We ran PBEsol on cubic ZnTa2N4 (space group No. 227) (remark: without LO-TO splitting) and found that its highest zone-center phonon frequency is 742 cm-1. When half-Heusler YNiBi (space group No. 216) is calculated with GW (G0W0@PBEsol), the calculated band gap is 0.7 eV. We ran LAK on Al2PN (space group P-4m2) and found that its energy of mixing from AlP and AlN in the F-43m structure is 329.4 meV/atom. We ran PET-MAD-S 1.6 (machine-learned potential) on rhombohedral FrRb2Ag3As2 (space group No. 166) (lattice parameters set to FrRb2Ag3Sb2 values) (remark: without LO-TO splitting) and found that its highest zone-center phonon frequency is 209 cm-1. When AgCuAl2 (space group P63mc) is calculated with PBEsol, the volume is 15 Å³/atom. When hexagonal NbZn2 (space group No. 191) is calculated with WC, the volume is 15 Å³/atom. Measurements on NbZn2 (P63/mmc) find a volume of 15.02 Å³/atom (diffraction). When orthorhombic RhGeO4 (space group No. 65) is calculated with HSE06, the density of states within about 0.2 eV of the Fermi level is 0.324 states/eV per atom, the shear modulus (Hill average) is 119.6 GPa, the Young's modulus (Hill average) is 312.2 GPa, the Poisson's ratio (Hill average) is 0.305, the longitudinal speed of sound in a polycrystal is 7.941 km/s and the transverse speed of sound in a polycrystal is 4.204 km/s. When half-Heusler ZrCoAs is calculated with SCAN0, the volume is 16 Å³/atom.